Simulation summary

Q: What does GGA-PBEsol give for Zr2Al (I4/mcm, #140) (-0.5% equibiaxial strain in (001))?
A: The volume is 20.3 Å^3/atom.

Task: estimate the GGA-PBE result for Cu4In3Sn (Pmm2, #25) (-2.4% uniaxial strain parallel to [001]).
Answer: volume 18.2 Å^3/atom

Q: What does CHGNet 0.3.0 (machine-learned potential) give for SrFeCO2 (P4/mmm, #123) (+0.75% uniaxial strain parallel to [001])?
A: The volume is 12.2 Å^3/atom.

Task: estimate the SevenNet-0 (machine-learned potential) result for In3P2As (P3m1, #156) (-1% equibiaxial strain in (0001)).
Answer: volume 27.0 Å^3/atom

Q: What does MACE-MPA-0 (machine-learned potential) give for Ti2CO2 (I-4m2, #119) (pressure: 9 GPa)?
A: The volume is 11.5 Å^3/atom.

Q: What does GGA-PBEsol give for FeGe2 (Fmmm, #69) (+2% equibiaxial strain in (110))?
A: The volume is 14.2 Å^3/atom.

Q: What does r²SCAN give for delta′-NbN (P63/mmc)?
A: The volume is 10.7 Å^3/atom.
In the lab, it shows a volume of 10.55 Å³/atom (diffraction).

Q: What does GGA-PBEsol give for YRu2Si2 (I4/mmm) (at 4 GPa)?
A: The volume is 15.9 Å^3/atom.

Task: estimate the GGA-PBEsol result for hcp Ru (P6_3/mmc, #194) (-3.6% equibiaxial strain in (11-20)).
Answer: volume 12.7 Å^3/atom
Measurements on unstrained Ru (P63/mmc) find a volume of 13.55 Å³/atom (diffraction).

Task: estimate the r²SCAN result for HfZrO4 (Pc) (+1% biaxial strain in the (010) plane).
Answer: volume 11.8 Å^3/atom

Task: estimate the GFN1-xTB (tight binding) result for face-centered cubic Rh (pressure: 10 GPa).
Answer: volume 13.6 Å^3/atom
Experiment gives Rh (Fm-3m) at ambient pressure a volume of 13.75 Å³/atom (diffraction).

Q: What does GGA-PBEsol give for Pd6GeSi2 (P-6, #174) (pressure: 6 GPa)?
A: The volume is 13.8 Å^3/atom.

Task: estimate the PET-OMat-S (machine-learned potential) result for AgBi (P4/mmm, #123).
Answer: volume 24.9 Å^3/atom

Task: estimate the GGA-PBEsol result for FeNiTe2 (P-3m1, #164).
Answer: volume 17.1 Å^3/atom

Task: estimate the GGA-PBE result for ordered NbAs0.5P0.5 (Imm2, #44).
Answer: volume 16.9 Å^3/atom

Task: estimate the GGA-PBEsol result for NbW3Si8 (C2/m, #12).
Answer: volume 13.7 Å^3/atom